Computed values

sodium trifluoromanganate [Pnma] by BEEF-vdW (remark: in its own antiferromagnetic order) -> net magnetic moment μ 0.00 μ_B/atom
beryllium telluride [F-43m] by r²SCANh -> unit-cell parameter a 5.648 Å; vs expt.: a = 5.622 Å (zinc blende, 298 K)
Sc3CrO6 [R-3] by r²SCAN+U -> formation energy -3.56 eV atom⁻¹
L12 HfRh3 by RPBE -> net magnetic moment μ 0.00 μ_B/atom
cubic strontium titanium oxide by B3LYP (remark: of the electrons alone, at long wavelengths) -> refraction index 2.27, double refraction 0.000; vs expt.: refractive index = 2.38 (cubic, at 656.3 nm); SrTiO3 (phase not stated): size of the birefringence = 0.001 (single crystal, 99% 18O-substituted, ferroelectric, approximate low-temperature maximum, zero field, rotating analyzer)
BaSi2O5 [Pnma] by PBE0 -> cell volume per atom 15.2 Å3/atom; vs expt.: volume = 15.05 Å³/atom (diffraction)
GdC2 [I4/mmm] by LAK (remark: in its own antiferromagnetic order) -> net magnetic moment μ 0.00 μ_B/atom
Ba6SbB3S12 [P21/c] by DFT (r2SCAN) -> unit-cell parameter a 12.983 Å, b-axis lattice constant 21.227 Å, c-axis length 8.499 Å, lattice angle β 101.91 degrees
Ru2Ge3 [P-4c2] by hybrid DFT (HSE06) -> theoretical direct gap Eg^dir 0.77 eV; vs expt.: band gap = 0.34 eV (tetragonal high-temperature phase, high-temperature phase, gap derived from resistivity, resistivity vs temperature)
rock-salt NaCl by MS2 -> formation energy -1.95 eV atom⁻¹; vs expt.: formation enthalpy = -411 kJ/mol (298 K, bomb calorimetry)
nickel tungsten oxide [P2/c] by PBEsol+U, on the crystal relaxed again in that, with a U of 6.2 eV on Ni and 6.2 eV on W -> ω_max(Γ) with LO-TO splitting 885 1/cm
haydeeite (Cu3Mg(OH)6Cl2) by DFT (LDA) -> spin magnetic moment μS on the copper atom 0.58 μ_B